NaInBr2 (R-3m) was studied in r2SCAN+rVV10, where its volume equals 30.2 Å³/atom.
YBrF (P4/nmm) was studied in r2SCAN+rVV10, from the optical spectrum, where its plasma energy of the free electrons equals 2.00 eV.
Within DFT-r2SCAN, Ca₄NiAu (Pmc2₁) is found to have a least plasma energy over polarisations of 2.91 eV, a share of sunlight that a flat surface absorbs of 34 %, a plasmonic quality −ε1/ε2 at 633 nm of 0.91, a reflectance at 633 nm of 64 %, a transmittance of daylight through a film 10 nm thick of 48 % and a contrast of the reflectance between polarisations at 633 nm of 8 points.
wurtzite LiF was studied in DFT-r2SCAN, where its formation energy equals -3.14 eV/atom. In experiments on LiF (Fm-3m), the formation enthalpy is -616 kJ/mol, or -3.192 eV/atom (298 K).
Within r2SCAN+rVV10, Li₄H (P3̄m1) is found to have a formation energy of -0.15 eV/atom.
Within DFT-r2SCAN, Li₂EuGeS₄ (I4̄2m) is found to have a volume of 20.6 Å³/atom.
Within Boltzmann equation in PET-MAD, on a structure that the potential relaxed and DFT didn't, AlTaO₄ (P2/c) (temperature: 300) is found to have a mean lattice thermal conductivity at 300 K by the Boltzmann equation in a learned potential of 11.32 W/(m K), a lattice thermal conductivity in its best direction at 300 K by the Boltzmann equation in a learned potential of 14.17 W/(m K), a lattice thermal conductivity in its worst direction at 300 K by the Boltzmann equation in a learned potential of 7.74 W/(m K), a ratio of the best direction's lattice thermal conductivity to the worst's at 300 K by the Boltzmann equation in a learned potential of 1.83, a mean lattice thermal conductivity with one isotope of each element at 300 K by the Boltzmann equation in a learned potential of 11.33 W/(m K) and a mean width of the phonons, as a share of their frequency, at 300 K by the Boltzmann equation in a learned potential of 1.3 %. In the lab, AlTaO4 (C2/m) shows a thermal conductivity of 3.9 W/(m K) (polycrystal, 94.5% dense, 298 K, laser flash with DSC heat capacity).
Within DFT-HSE06, NaLi₂F₃ (P6̄2m) is found to have a calculated band gap of 8.36 eV.
BaPdBi (P6̄m2) was studied in phonons alone in r2SCAN, at 300 K, where its mean free path of electrons at 300 K in r2SCAN equals 4.5 nm.
Within r2SCAN+D4, ScTeBr (P2₁/m) is found to have a holes' least distance to the next band, among the states near their edge of 0.29 eV, a hole mass in the lightest direction of 0.24 mₑ, a hole mass in the heaviest direction of 11.83 mₑ, a holes' distance to the next band at their edge of 0.39 eV, a ratio of the heaviest to the lightest hole mass within the layers of 3.9 and a hole mass in the lightest direction within the layers of 0.24 mₑ.
Within DFT-r2SCAN, CsTa(PO₄)₂ (R3̄) is found to have a magnetic moment of 0.00 μB/atom.
Within DFT-PBEsol, Mg5InGa (P4/mmm) is found to have a density of 3.32 g/cm³ and a states at Fermi level of 0.35 per eV per atom.
Within DFT-r2SCAN, NbNiP (Pnma) is found to have a formation energy of -0.91 eV/atom.
LiBe2F5 (C2221) was studied in r2SCAN+rVV10, where its density equals 2.29 g/cm³, its energy above competing phases equals 36 meV/atom and its cohesive energy equals 5.15 eV/atom.
Within DFT-r2SCAN, CaPb (P4/mmm) is found to have a density of 6.98 g/cm³, an energy above competing phases of -41 meV/atom, a cohesive energy of 3.11 eV/atom and a states at Fermi level of 0.33 per eV per atom.
AcRuH3 (Pm-3m) was studied in DFT-PBEsol, where its volume equals 11.3 Å³/atom.
KNi₃InS₂ (R3̄m) was studied in DFT-r2SCAN, where its largest atomic moment equals 0.30 μB, its magnetisation equals 0.00 T, its size of the spin polarisation at Fermi level equals 29 % and its lead of parallel spins over the best other order equals 8.8 meV per magnetic atom.
BaSrPt₂ (P6̄m2) was studied in r2SCAN+rVV10, where its volume equals 28.5 Å³/atom.
Within r2SCAN+rVV10, for the best-conducting or the mean polarisation, In₃Sb₂Te₃ (R3̄m) is found to have an energy of the lowest plasmon for the best-conducting or the mean polarisation of 15.05 eV.
Cs₂Cu₂SnS₄ (Fddd) was studied in DFT-r2SCAN, where its volume equals 29.9 Å³/atom.
Cs₂SnI₄ (I4/mmm) was studied in r2SCAN+rVV10 with independent particles and HSE06's gap, where its electronic permittivity by independent particles equals 5.65, its spread of the onset of absorption between polarisations equals 1.39 eV, its limiting solar efficiency of a film 500 nm thick equals 33.4 % and its absorption coefficient at 589 nm equals 13.68 per μm.
Within DFT-PBE, Li₃AuN₄ (P3̄m1) is found to have a volume of 11.2 Å³/atom.
SrCdAl (Imma) was studied in DFT-PBE, where its magnetic moment equals 0.00 μB/atom.
Within r2SCAN+rVV10, Ag2Ti2P2S11 (Pnma) is found to have a formation energy of -0.70 eV/atom.